First-principles data

Within DFT (r2SCAN), D022 VAl3 (+2.4% isotropic strain within the (001) plane) is found to have a cell volume per atom of 15 Å3/atom.
Experimentally, GaP (F-43m) has a volume of 20.24 Å³/atom (diffraction). Within DFT (LDA), zinc-blende GaP (F-43m) is found to have a cell volume per atom of 20 Å3/atom.